Simulation summary

1. orthorhombic GaBiSe$_4$ (space group Cmmm): MACE-MPA-0 (machine-learned potential) atomic volume 27.9 Å³/atom
2. rhombohedral ordered Na$_{0.5}$Li$_{0.5}$GeCl$_3$ (space group R3): DD-RSH-CAM calculated VBM–CBM gap 5.09 eV
3. tetragonal Sr$_2$CuO$_2$Cl$_2$ (strontium copper oxychloride) (space group I4/mmm): PBEsol+DMFT maximum PM-phase persistent d-shell moment 0.813 μ_B, maximum short-time (τ = 0) d-shell moment 0.922 μ_B
4. hexagonal Na$_3$Ba$_3$As$_2$Bi (space group P$\bar{6}$2m): DFT (PBEsol) Debye temperature (elastic) 218.4 K
5. hexagonal ordered HfTe$_{0.5}$Se$_{0.5}$ (space group P$\bar{6}$m2): DFT-LDA density of states within about 0.2 eV of the Fermi energy 0.327 states/eV per atom, mean carrier speed at the Fermi energy 4.060 10⁵ m/s
6. tetragonal CaPtGa$_6$ (space group P4/mmm): TPSS (remark: doubtful: it includes the strain energy of another functional's geometry) E$_{form}$ -0.46 eV per atom
7. cubic Ti$_3$IrN (space group Pm$\bar{3}$m): LDA (VWN) density of states within about 0.2 eV of the Fermi energy 0.826 states/eV per atom
8. TiV2Co (space group Immm): r2SCAN+rVV10 atomic volume 13.0 Å³/atom
9. rhombohedral CsBrF$_2$ (space group R$\bar{3}$m): r2SCAN meta-GGA atomic volume 30.9 Å³/atom
10. orthorhombic ordered TiMo$_{0.5}$W$_{0.5}$Ag$_3$Al$_3$ (space group Fmmm), ε_[010] = -1.2%, uniaxial: DFT (PBEsol) lattice parameter a 7.978 Å, b lattice parameter 8.113 Å, lattice constant c 15.67 Å, crystallographic density D$_x$ 7.760 g cm⁻³, nearest-neighbor distance averaged over all atoms 2.750 Å, shortest Al nearest-neighbour distance 2.711 Å
11. trigonal CoAgSn$_2$ (space group P$\bar{3}$m1): vdW-DF Debye temperature (elastic) 212.8 K
12. monoclinic Cu$_5$S (space group C2/m): DFT (PBEsol) E$_{form}$ 0.07 eV per atom
13. Mn2Pt3Ni3 (space group Cm): r2SCAN meta-GGA (remark: not the ground state) crystallographic density D$_x$ 13.40 g cm⁻³, nearest-neighbor distance averaged over all atoms 2.550 Å, lattice parameter a 16.99 Å, b lattice parameter 2.724 Å, lattice constant c 4.682 Å, lattice parameter β (conventional cell) 94.75 degrees
14. tetragonal Nb$_7$Mo (space group P4/mmm), +1.5% isotropic strain within the (110) plane: r2SCAN meta-GGA lattice parameter a 3.263 Å, lattice constant c 13.37 Å, crystallographic density D$_x$ 8.710 g cm⁻³, nearest-neighbor distance averaged over all atoms 2.797 Å, shortest Nb nearest-neighbour distance 2.766 Å, distance from niobium to the furthest atom in its first coordination sphere 3.402 Å
15. rhombohedral RaSnCl$_6$ (space group R$\bar{3}$): HSE06 hybrid DFT conduction-band effective mass 0.56 m_e
16. cubic HfN (hafnium nitride) (space group F$\bar{4}$3m): DFT (PBEsol) (remark: doubtful) mean carrier speed at the Fermi energy 7.501 10⁵ m/s
17. Fe2PtPdNi4 (space group Pmm2): EAM (force field) bulk modulus B 168 GPa
18. monoclinic MoV$_3$O$_8$ (space group P2/m): DFT (PBEsol) crystallographic density D$_x$ 5.223 g cm⁻³, nearest-neighbor distance averaged over all atoms 1.910 Å, lattice parameter a 4.622 Å, b lattice parameter 2.811 Å, lattice constant c 9.222 Å, lattice parameter β (conventional cell) 90.58 degrees
19. rhombohedral ZrTeHI (space group R3m): PET-OMat-S+D3(BJ) (machine-learned potential) arithmetic mean of the Voigt and Reuss shear moduli 27.81 GPa, Young's modulus (Voigt–Reuss–Hill average) 69.04 GPa, second-order elastic constant C$_{11}$ 121.8 GPa, second-order elastic constant C$_{12}$ 29.97 GPa, second-order elastic constant C$_{13}$ 15.67 GPa, second-order elastic constant C$_{33}$ 60.80 GPa
20. rhombohedral CaLa$_2$HfO$_6$ (space group R$\bar{3}$): r2SCAN meta-GGA E$_{form}$ -3.73 eV per atom
21. V3Co (space group Pm-3n), +2% uniaxial strain along [110]: HSE06 hybrid DFT (remark: doubtful: the average over energy may be far from the value at the Fermi level itself, and can even change the other way) density of states within about 0.2 eV of the Fermi energy 0.346 states/eV per atom
22. Cu4PbSiS4Se2 (space group Cm), -2.4% biaxial strain in the (001) plane: DFT (PBEsol) atomic volume 19.3 Å³/atom
23. triclinic Ge$_4$RuP$_4$ (space group P1), ε_[100] = -1.5%, uniaxial: MS2 conduction-band effective mass 0.26 m_e
24. tetragonal HfTiNbGa (space group P4mm): r2SCAN meta-GGA crystallographic density D$_x$ 9.036 g cm⁻³, nearest-neighbor distance averaged over all atoms 2.823 Å, lattice parameter a 3.365 Å, lattice constant c 6.312 Å, average of the 14 shortest interatomic distances from the Ga site 3.044 Å
25. In (space group Im-3m): MACE-MPA-0 (machine-learned potential) atomic volume 27.5 Å³/atom [expt.: In (I4/mmm): volume 26.14 Å³/atom (diffraction)]
26. CrMnSb2O8 (space group Cmmm), +2.25% shear strain between [010] and [100]: AM05 magnetic moment per atom 0.58 μB/atom
27. trigonal K$_2$PbMnV$_2$O$_8$ (space group P$\bar{3}$m1): PET-OMat-S (machine-learned potential) (remark: without LO-TO splitting) highest phonon wavenumber at q = 0 (without LO–TO splitting) 906 1/cm
28. orthorhombic Zr$_6$FeCd$_5$ (space group Immm), keeping the Zr$_6$FeZn$_5$ lattice: HSE06 hybrid DFT density of states within about 0.4 eV of the Fermi energy 0.335 states/eV per atom
29. trigonal ordered Sr$_{0.25}$Ca$_{0.75}$Ag (space group P3m1), keeping the SrCa$_3$Cu$_4$ lattice: r2SCAN meta-GGA nearest-neighbor distance averaged over all atoms 2.770 Å, average of the 3 shortest interatomic distances from the Ag site 2.594 Å
30. monoclinic CsCrSb$_2$S$_7$ (space group C2): SevenNet-l3i5 (machine-learned potential) E$_{form}$ -0.40 eV per atom
31. trigonal CsCrSO$_6$ (space group P312): r2SCAN meta-GGA maximum spin magnetic moment on a single atom 1.215 μ_B
32. V4IrNi3 (space group R-3m), at 6 GPa: DFT (PBEsol) magnetic moment per atom 0.13 μB/atom